Computed values

PBE0@PBE run on indium gallium sulfide InGaS2 (R3m), 2D sheet, 2L (remark: doubtful) finished: VBM depth below vacuum = 7.11 eV
HSE06@PBE run on Sb2Te3, 2D sheet finished: VBM depth below vacuum = 5.00 eV
PBE+D3(BJ) run on gallium aluminum antimonide GaAl2Sb3, (11-20) surface slab, ~9 Å thick ({110} of the parent cubic lattice), outermost Sb replaced by Bi finished: VBM depth below vacuum = 4.11 eV
rSCAN run on HfTiN2Cl2 (P21/m), 2D sheet, thickness 1 layer finished: VBM depth below vacuum = 6.66 eV
HSE06@PBE run on wurtzite ZnO (P63mc), (10-10) slab, 5.7 Å slab finished: VBM depth below vacuum = 7.40 eV; vs expt.: ionisation energy 8 eV ((10-10) face)
PBE0@PBE run on WSTe (R3m), sheet, 2 layers (remark: doubtful) finished: VBM depth below vacuum = 6.27 eV
PBE+D3(BJ) run on corundum-type Ga2O3, (0001) slab, 9.1 Å slab finished: VBM depth below vacuum = 7.08 eV
PBE+D3(BJ) run on CuGaSTe (R3m), (11-20) surface, 7.9 Å film finished: VBM depth below vacuum = 4.79 eV
revPBE run on InGaNAs (P3m1), (11-20) surface, 3.7 Å film finished: VBM depth below vacuum = 4.91 eV
optB88-vdW run on Janus PtSSe, 2D sheet, 2L (remark: doubtful) finished: VBM depth below vacuum = 5.86 eV
HSEsol run on potassium iodide KI (Pm-3m), (110) slab, 6.1 Å slab finished: VBM depth below vacuum = 5.83 eV; vs expt.: KI (Fm-3m): ionisation energy 7 eV (approximate intrinsic photoelectric threshold, photoemission threshold)
LDA run on Si-I, (111) slab, 15.7 Å film with H-terminated surfaces finished: VBM depth below vacuum = 4.84 eV
PBE+D3(BJ) run on indium telluride InTe (P63/mmc), 2D sheet, 2L finished: VBM depth below vacuum = 5.05 eV
r²SCAN run on magnesium zinc oxide Mg3Zn2O5 (I4/mmm), (110) slab, 4.3 Å slab finished: VBM depth below vacuum = 5.31 eV
r²SCAN run on Si3Ge2Sn (P3m1), (11-20) slab, 8.1 Å film with H-terminated surfaces finished: VBM depth below vacuum = 4.73 eV
GGA-PBEsol run on scandium gallium nitride Sc2GaN3 (Cmc21), (100) slab, 10.7 Å slab finished: VBM depth below vacuum = 2.99 eV
PBE+D3 run on BiSbTe3 (C2/m), 2D sheet, thickness 1 layer finished: VBM depth below vacuum = 5.21 eV
GGA-PBE run on GeS, 2D sheet finished: VBM depth below vacuum = 5.12 eV
GGA-PBE run on ε-MoO3, 2D sheet, thickness 1 layer finished: VBM depth below vacuum = 8.45 eV; vs expt.: MoO3 (Pnma): ionisation energy 9.5 eV
HSE run on MgCdCl4 (C2/m), sheet, 1 layer finished: VBM depth below vacuum = 8.87 eV
PBE+D3(BJ) run on ε-InSe, 2D sheet, thickness 1 layer finished: VBM depth below vacuum = 5.99 eV
GGA-PBEsol run on beta-NaS (P63/mmc), (11-20) surface, 6.7 Å film finished: VBM depth below vacuum = 4.09 eV
GGA-PBEsol run on aluminum nitride AlN, neutral N vacancy (VN) in a sheet, 32-site supercell finished: VBM depth below vacuum = 2.88 eV
PBE+D2 run on CdP2SnS6 (R-3), 2D sheet, 3L finished: VBM depth below vacuum = 5.61 eV